Calculated properties

According to LDA, VIr2Rh (P4/mmm) (-1% biaxial strain in the (110) plane) has a volume of 13.1 Å^3/atom.
According to GGA-PBEsol, Au6LiAg (Cmmm) (uniaxial strain ∥ [010]: +1.5%) has an average DOS within approximately ±0.2 eV of the Fermi level of 0.257 states/eV per atom, a strain-induced change in total energy of 0.713 meV atom⁻¹ and a uniaxial stress (tension positive) of 1.037 GPa.
At the GGA-PBEsol level, Hg3Zn3Se4Te2 (Cm) shows a softest optical mode frequency at q = 0 (negative if unstable) of 19.79 1/cm.
At the r²SCAN level, ordered Pd3Te1.5Se0.5 (R3) shows an average DOS within approximately ±0.2 eV of the Fermi level of 0.323 states/eV per atom.
At the r²SCAN level, Y2CrN (R-3m) shows a volume of 20.4 Å^3/atom.
At the MACE-MPA-0 (machine-learned potential) level, HfRh2Cu (P4/mmm) (remark: without LO-TO splitting) shows an ω_max(Γ) of 210 1/cm.
According to SevenNet-0 (machine-learned potential), MnNi7 (Fm-3m) has a volume of 11.0 Å^3/atom.
At the MS-B86bl level, AgCuAl4 (P3m1) (remark: doubtful) shows an average DOS within approximately ±0.2 eV of the Fermi level of 0.331 states/eV per atom.
At the r²SCAN+SOC level, Zr3S5Te (P31m) shows a directional harmonic mean hole mass ⟨1/m_h*⟩⁻¹ of 0.579 m_0.
At the SevenNet-0+D3(BJ) (machine-learned potential) level, HgHfF6 (R-3) (remark: doubtful: it relaxed to a cell whose proportions differ from the given one's by over 8%) shows a second-order elastic constant C44 of 17.24 GPa, a Poisson's ratio (Hill) of 0.244, an aggregate compressional wave velocity V_P of 2.149 km/s, a shear sound speed (polycrystalline) of 1.250 km/s and a Debye temperature (elastic) of 163.1 K.
At the LDA level, CaRhN (P4_2/mmc) shows an enthalpy of formation of -0.84 eV/atom.
At the GGA-PBEsol level, ordered Sr2LaAl0.5In0.5O (I4/mmm) (cell parameters taken from Ca4La2AlInO2) shows a softest optical mode frequency at q = 0 (negative if unstable) of -38.87 1/cm.
According to rMGGAC, CaRhO6Br (P312) has a computed minimum direct band gap of 1.246 eV.
At the GGA-PBEsol level, B3N2P (I-4m2) shows a bulk modulus of 274 GPa.
At the PET-OMat-S (machine-learned potential) level, AgAs (P-3m1) shows a volume of 22.7 Å^3/atom.
When LiTaO3 (rhombohedral, R3c) is measured, the formation enthalpy is -1416 kJ/mol (powder, 298 K, oxide melt solution calorimetry with thermochemical cycle). According to BLYP, ilmenite-type LiTaO3 (remark: doubtful: it includes the strain energy of another functional's geometry) has an enthalpy of formation of -2.86 eV/atom.
According to PBEsol on HSE06 bands with spin–orbit coupling, B4PAsSb2 (I-42m) (remark: doubtful) has a 300 K ab-plane hole mobility μ_h of 4297 cm²/Vs, a hole mobility parallel to c at T = 300 K of 4545 cm²/Vs, an in-plane averaged hole mobility μ_h (strained plane, T = 300 K) of 4297 cm²/Vs and a component of the hole mobility tensor normal to the strained plane at 300 K of 4545 cm²/Vs.
At the r²SCAN level, Zn4SeS3Br4 (P1) (remark: without LO-TO splitting) shows an ω_max(Γ) of 465 1/cm.
At the MACE-MPA-0 (machine-learned potential) level, CaLi2As2 (P-3m1) (remark: doubtful: the cell is unstable against strain in DFT) shows a second-order elastic constant C11 of 14.08 GPa, a second-order elastic constant C12 of 40.33 GPa, a second-order elastic constant C13 of 31.14 GPa, a second-order elastic constant C33 of 77.04 GPa and a second-order elastic constant C44 of 32.48 GPa.
According to PBEsol+DMFT, LaNi2Ga2 (I4/mmm) has a maximum dynamically screened moment of a d shell in the paramagnetic state of 0.102 Bohr magnetons, an instantaneous d-shell moment (maximum over sites) of 1.012 Bohr magnetons and a m*/m_band of 1.196.
According to MACE-MPA-0 (machine-learned potential), PbGe8Si3 (P3m1) (sheared by +1.5% between the [1-100] and [11-20] axes) has a softest optical mode frequency at q = 0 (negative if unstable) of 33.14 1/cm.
At the r²SCANh level, Rb2SeCl4IBr (I4mm) ((110)-plane biaxial strain: -1.2%) shows a computed minimum direct band gap of 2.804 eV.
According to GGA-PBEsol, ordered Ti0.5Hf0.5 (Pmma) has an average DOS within approximately ±0.2 eV of the Fermi level of 1.095 states/eV per atom, an average electron speed at the Fermi level of 2.654 10⁵ m/s, a free-carrier plasma energy averaged over all directions of 3.874 eV and a directionally averaged resistivity–mean free path product of 12.58 10⁻¹⁶ Ω m².
According to PET-MAD-S 1.6 (machine-learned potential), LiCaYF6 (P3) has a volume of 11.4 Å^3/atom.